Computed values

Q: What does PBE give for the (11-20) surface of SnSi3 in R3m (10.2 Å film, hydrogen-capped)?
A: The theoretical energy band gap is 1.0 eV.

When SrTiO3 (Pm-3m) is measured, the band gap is 3.2 eV (powder, photoelectrochemical photocurrent spectrum).
Task: estimate the PBEsol result for SrTiO3 in Amm2.
Answer: theoretical energy band gap 2.0 eV

Task: estimate the HSE06 result for MgZnSe2 in R3m.
Answer: theoretical energy band gap 2.8 eV

Q: What does PBEsol give for the (100) surface of VNbO4 in Imm2 (3.9 Å film) (remark: doubtful: the gap is so narrow that the bands may be crossed or inverted)?
A: The theoretical energy band gap is 0.0 eV.

Q: What does PBEsol give for a (0001) slab of Pt2Ni (thickness ≈ 13 Å, indexed as {111} in the underlying cubic cell, Pd substituted for the outermost Pt)?
A: The theoretical energy band gap is 0.0 eV.

In the lab, bulk AlSb (zincblende, F-43m) shows a band gap of 1.6 eV (0 K).
Q: What does PBEsol give for the (110) facet of aluminum antimonide (AlSb) (t_film = 17.5 Å)?
A: The theoretical energy band gap is 0.6 eV.

Q: What does RPBE+D3 give for a freestanding sheet of CdZnCl4 in C2/m (2 monolayers)?
A: The theoretical energy band gap is 4.1 eV.

Task: estimate the r²SCAN+D3(BJ) result for NaLiH8N6C6O8 in P1.
Answer: theoretical energy band gap 5.0 eV

Task: estimate the r²SCAN+rVV10 result for SnSiO4 in I41/amd.
Answer: theoretical energy band gap 2.5 eV

When bulk GaAs0.5Sb0.5 (alloy, F-43m) is measured, the band gap is 0.81 eV.
Task: estimate the PBE result for the (010) facet of Ga2AsSb in Pmc2_1 (t_film = 14.6 Å).
Answer: theoretical energy band gap 0.2 eV

Task: estimate the vdW-DF2 result for the (001) surface of HfPtSi in Pnma (11.2 Å film).
Answer: theoretical energy band gap 0.0 eV

Q: What does r²SCAN+rVV10 give for Cu3Al in Pmmn?
A: The theoretical energy band gap is 0.0 eV.

Q: What does PBEsol give for the (100) facet of SrCaTi2O6 in I-42m (t_film = 5.4 Å)?
A: The theoretical energy band gap is 3.3 eV.

Task: estimate the PBE result for B2 GdZn.
Answer: theoretical energy band gap 0.0 eV

As measured, GeSe (Pnma) has a band gap of 1.08 eV (powder, optical reflectance).
Task: estimate the HSE06@PBE result for α-germanium selenide in Pnma.
Answer: theoretical energy band gap 1.1 eV

Measurements on AgBr (Fm-3m) find a band gap of 2.68 eV (0 K, indirect).
Q: What does HSE06 give for rock-salt AgBr in Fm-3m?
A: The theoretical energy band gap is 2.0 eV.

Experiment gives C (graphene, P6/mmm) a band gap of 0.0 eV (monolayer).
Task: estimate the r²SCAN+rVV10 result for a freestanding sheet of carbon (C) in Fmmm (2 monolayers).
Answer: theoretical energy band gap 0.0 eV

In the lab, GaP0.5As0.5 (alloy, F-43m) shows a band gap of 2.05 eV.
Task: estimate the r²SCAN result for Ga2AsP in Cm.
Answer: theoretical energy band gap 1.4 eV

Q: What does PBE0@PBE give for SrCaSTe in R3m?
A: The theoretical energy band gap is 3.1 eV.

Q: What does HSE06 give for Sn3S4Se2 in P3m1?
A: The theoretical energy band gap is 1.5 eV.

Task: estimate the HSE06 result for thortveitite-type indium disilicate.
Answer: theoretical energy band gap 5.0 eV

Task: estimate the PBE result for the (100) facet of RhAuPb4 in I422 (t_film = 10.7 Å).
Answer: theoretical energy band gap 0.0 eV

Q: What does r²SCAN give for the (010) surface of Ti2CN in C2/m (4.5 Å film)?
A: The theoretical energy band gap is 0.0 eV.

Task: estimate the PBE result for the (11-20) facet of Ga2Al2SbAs3 in R3m (t_film = 8.3 Å).
Answer: theoretical energy band gap 1.0 eV

Task: estimate the GLLB-SC result for the (010) facet of Ga3PAs2 in Imm2 (t_film = 11.8 Å).
Answer: theoretical energy band gap 1.8 eV

Task: estimate the LDA result for SnSi4Ge2C3 in Imm2.
Answer: theoretical energy band gap 0.0 eV

Task: estimate the LDA result for InGa3AlP2As3 in Cm.
Answer: theoretical energy band gap 0.8 eV

Q: What does BLYP+D3 give for Mg3ZnSO3 in Amm2?
A: The theoretical energy band gap is 1.1 eV.

Task: estimate the rev-vdW-DF2 result for a freestanding sheet of TaNbCS2.
Answer: theoretical energy band gap 0.0 eV

Experimentally, bulk GaN (sphalerite, F-43m) has a band gap of 3.27 eV.
Task: estimate the HSE06@PBE result for the (110) facet of cubic gallium nitride (t_film = 4.8 Å).
Answer: theoretical energy band gap 2.4 eV

Task: estimate the LDA result for γ-SnF2 in P41212.
Answer: theoretical energy band gap 3.1 eV

Q: What does r²SCAN give for LaLu2YO6 in Pm?
A: The theoretical energy band gap is 4.3 eV.